Tin substituting for aluminum (site 4 of 5) in tetragonal Al5 Cu2 Nb2 Rh5 (P4mm, No. 99) (10% Sn) was studied in GGA-PBEsol, where its lattice constant a equals 2.912 Å, its lattice constant c equals 22.91 Å, its mean distance from the doped site to its 8 nearest neighbours equals 2.663 Å and its change in volume per atom equals 1.741 %.
Within GGA-PBEsol, arsenic substituting for silicon in tetragonal Ge1 Si1 W1 (P4/nmm, No. 129) (1 in 8) is found to have a lattice constant a of 3.260 Å, a lattice constant c of 8.052 Å, a mean distance from the doped site to its 10 nearest neighbours of 2.668 Å and a change in volume per atom of 0.984 %.
Chromium substituting for tungsten (site 1 of 2) in trigonal ordered Mo0.5W0.5N (P3m1, No. 156) (1 in 8) was studied in GGA-PBEsol (remark: doubtful), where its lattice constant a equals 2.824 Å, its lattice constant c equals 11.35 Å, its mean distance from the doped site to its 6 nearest neighbours equals 2.102 Å and its change in volume per atom equals -1.325 %.
Within LDA, a freestanding sheet of ordered Sb2Se1.5Te1.5 is found to have a lattice constant a of 4.075 Å, a lattice constant b of 11.29 Å, a mean distance to the nearest neighbour of 2.759 Å, a height between the outermost atoms of 11.78 Å and a mean distance from Te to its 2 nearest neighbours of 2.918 Å.
Within PBE+D3(BJ), trigonal ordered In0.25Ga0.75S (P3m1, No. 156) is found to have a lattice constant a of 3.666 Å and a lattice constant c of 15.74 Å.
Within GGA-PBEsol, gallium substituting for silicon (site 3 of 4) in trigonal Ge2 Si1 (P3m1, No. 156) (8.33% Ga) is found to have a lattice constant a of 3.969 Å, a lattice constant c of 19.37 Å, a mean distance from the doped site to its 4 nearest neighbours of 2.438 Å and a change in volume per atom of 0.374 %.
Within r²SCAN, tetragonal Al23 Nb4 W4 Zn1 (I4/mmm, No. 139) is found to have a lattice constant a of 7.627 Å and a lattice constant c of 16.80 Å.
Within GGA-PBEsol, hexagonal Mn1 Sb1 (P6_3/mmc, No. 194) is found to have a lattice constant a of 3.990 Å and a lattice constant c of 5.463 Å. When Mn1 Sb1 (P63/mmc) is measured, a = 4.12, c = 5.78 Å (NiAs type, composition may deviate from nominal).
Tungsten substituting for tantalum (7-fold site) in orthorhombic ordered Ta1.5Nb0.5O5 (Pmm2, No. 25) (1 in 6) was studied in GGA-PBE, where its lattice constant a equals 3.850 Å, its lattice constant b equals 7.452 Å, its lattice constant c equals 6.226 Å, its mean distance from the doped site to its 7 nearest neighbours equals 2.126 Å and its change in volume per atom equals 0.076 %.
Within GGA-PBE, CuPt-ordered GaP0.5As0.5 is found to have a lattice constant a of 3.977 Å and a lattice constant c of 19.49 Å.
rhombohedral C2 Ga1 V1 (R3m, No. 160) was studied in GGA-PBEsol, where its lattice constant a equals 3.286 Å, its lattice constant c equals 15.51 Å, its density equals 4.971 g/cm³, its mean distance to the nearest neighbour equals 1.905 Å and its shortest distance between two atoms equals 1.811 Å.
Within GGA-PBE, marcasite LiO2 (Pnnm, No. 58) is found to have a lattice constant a of 4.109 Å, a lattice constant b of 4.917 Å and a lattice constant c of 2.647 Å. Experiment gives LiO2 (Pnnm) a = 3.992, b = 4.877, c = 2.961 Å (diffraction, on the paper's own axes).
Lanthanum substituting for barium (next to 3 S and 3 Se) in hexagonal Ba3 S2 Se1 (P-6m2, No. 187) (8.33% La) was studied in r²SCAN, where its lattice constant a equals 4.486 Å, its lattice constant c equals 11.50 Å, its mean distance from the doped site to its 6 nearest neighbours equals 3.047 Å and its change in volume per atom equals -2.348 %.
Within GGA-PBEsol, Al4SiO8 (C2/m) is found to have a lattice constant a of 11.82 Å, a lattice constant b of 2.875 Å, a lattice constant c of 9.084 Å, a density of 3.481 g/cm³, a mean distance to the nearest neighbour of 1.777 Å and a β of the conventional cell of 125.3 °. As measured, Al4SiO8 (mullite) has a density of 3.08 g/cm³ (white fused mullite, 77.7% Al2O3).
tetragonal ordered Mg0.5Zn0.5O (P4/mmm, No. 123) was studied in GGA-PBEsol, where its lattice constant a equals 3.002 Å, its lattice constant c equals 4.237 Å, its density equals 5.292 g/cm³, its mean distance to the nearest neighbour equals 2.118 Å and its shortest distance between two atoms equals 2.118 Å.
Within rVV10, trigonal Mo3 Se4 Te4 W1 (P3m1, No. 156) is found to have a lattice constant a of 3.472 Å and a lattice constant c of 27.41 Å.